Simulation summary

Compound & Symmetry & System & Theory & Remark & Result & expt. \\
\hline
MgCd$_3$Zn$_2$S$_6$ & P3m1 & biaxial ε$_∥$ = -3%, (11$\bar{2}$0) plane & DFT-r2SCAN & - & m$_e$* 0.20 mₑ & - \\
CaZnV$_2$O$_7$ & C2 & - & DFT-PBEsol & - & transverse elastic wave velocity in the polycrystal 2.659 km/s; Θ$_D$ (elastic) 378.8 K & - \\
Cr2Ru3Rh3Zn4 & Pmmm & - & DFT-PBEsol & - & ΔH$_f$ -0.09 eV/atom & - \\
CuAgPO$_3$ & Pc & - & GW (G₀W₀@r2SCAN) & - & calculated band-gap energy 1.93 eV & - \\
MgZrTe$_2$ & P6$_3$/mmc & - & DFT-PBEsol & - & C33 118.9 GPa; C44 50.66 GPa; ν$_{VRH}$ 0.278; longitudinal sound velocity v$_l$ (polycrystalline) 4.335 km/s; transverse elastic wave velocity in the polycrystal 2.402 km/s; Θ$_D$ (elastic) 273.8 K & - \\
Fe2Au3Ge & P63/mmc & - & DFT-PBEsol & - & volume per atom 16.8 Å^3/atom & - \\
Pb$_2$SnZnS$_4$ & Pm & - & DFT-PBEsol & - & ΔH$_f$ -0.46 eV/atom & - \\
Hf$_3$PdCoAgAl$_3$ & P$\bar{6}$ & cell parameters taken from Hf$_3$PdCoCuAl$_3$ & DFT-r2SCAN & - & mean density of states in a window of roughly ±0.2 eV centred on E$_F$ 0.356 states/eV per atom & - \\
ordered HfCo$_2$Mg$_{0.5}$Zn$_{0.5}$ & Amm2 & - & DFT-r2SCAN & doubtful: it includes the strain energy of another functional's geometry & ΔH$_f$ -0.16 eV/atom & - \\
Nb4W2CoNi & R-3m & - & MACE-MPA-0 (machine-learned potential) & - & ΔH$_f$ 0.01 eV/atom & - \\
YFeIn & C2/m & - & vdW-DF-cx & doubtful: it includes the strain energy of another functional's geometry & ΔH$_f$ -0.17 eV/atom & - \\
ZrPtS$_4$ & P$\bar{1}$ & - & LAK & doubtful: it includes the strain energy of another functional's geometry & ΔH$_f$ -1.08 eV/atom & - \\
K$_3$Tl$_2$Br$_5$ & I4/mmm & - & DFT-r2SCAN & - & ΔH$_f$ -1.68 eV/atom & - \\
SrLaAsSe & P2/m & - & DFT-PBEsol & - & energy difference ΔE with respect to the R3m ordered configuration 11.98 meV atom⁻¹ & - \\
Ca$_2$LiGa$_3$Al$_4$ & P$\bar{4}$m2 & - & WC & - & ΔH$_f$ -0.31 eV/atom & - \\
NbSb6O12 & R-3 & - & DFT (LDA) & - & calculated band-gap energy 0.00 eV & - \\
C$_4$H$_6$I$_2$N$_2$Zn & Cmcm & under an applied pressure of 4 GPa & rVV10 & doubtful & hole conductivity effective mass (directional harmonic mean) 0.748 mₑ & - \\
H3Se2 & P1 & at 4 GPa & TASK & - & hole conductivity effective mass (directional harmonic mean) 0.893 mₑ & - \\
TiAg$_2$Al & P4/mmm & - & LAK & - & calculated band-gap energy 0.00 eV & - \\
W$_3$Mo$_4$ & I4/mmm & - & HSEsol & - & calculated band-gap energy 0.00 eV & - \\
Mg$_2$Pb$_5$S$_5$Se$_2$ & Cm & under uniaxial strain of -3% in the [010] direction & PET-MAD-S 1.6 (machine-learned potential) & - & volume per atom 24.6 Å^3/atom & - \\
B7NSb6 & I-4m2 & - & DFT-PBEsol & - & ΔH$_f$ 0.56 eV/atom & - \\
SnO & Cmce & - & rev-vdW-DF2 & - & volume per atom 18.0 Å^3/atom & SnO (P4/nmm): volume = 18.13 Å³/atom (296 K, diffraction) \\
Mg$_2$MnCdSeTe$_3$ & Pm & cell parameters taken from Mg$_2$CdHgSeTe$_3$ & DFT-HSE06 & - & net magnetization 0.62 Bohr magnetons per atom & - \\
Sc2InGaO6 & R3 & -0.75% uniaxial strain along [11-20] & DFT-r2SCAN & - & strain energy E$_s$ 0.469 meV atom⁻¹; stress along the uniaxial loading direction (positive for tension) -1.594 GPa & - \\
BaSr4O5 & C2/m & - & PET-MAD-S 1.6 (machine-learned potential) & - & volume per atom 18.0 Å^3/atom & - \\
CuAlOTe & P4/nmm & - & DFT-PBEsol & - & ΔH$_f$ -1.06 eV/atom & - \\
TiCo & Pm-3m & +2% biaxial strain in the (110) plane, other dimensions held & MACE-MPA-0 (machine-learned potential) & - & strain energy E$_s$ 11.34 meV atom⁻¹; mean in-plane stress σ$_∥$ (positive = tensile) 6.566 GPa & - \\
SiC & P3m1 & - & GW (G₀W₀@r2SCAN) & - & calculated direct band gap 4.057 eV & SiC (3C, F-43m): smallest direct gap = 6.0 eV (298 K) \\
H$_2$ZnF$_4$ & C2/m & - & r2SCAN+D3(BJ) & - & calculated direct band gap 5.348 eV & - \\
C₅H₅ClIAs & P2₁/m, monoclinic & at 1 GPa & rVV10 & - & volume per atom 14.8 Å^3/atom & - \\
α-AlF3 & R-3c & - & DFT-PBEsol & - & wavenumber of the lowest-lying optical phonon at the Brillouin zone centre (negative if imaginary) 83.62 cm^-1; average high-frequency dielectric constant 1.971; zero-frequency electronic refractive index (directional average) 1.404; optical anisotropy Δn (n$_e$ − n$_o$) 0.001 & refractive index = 1.38 (at 589 nm) \\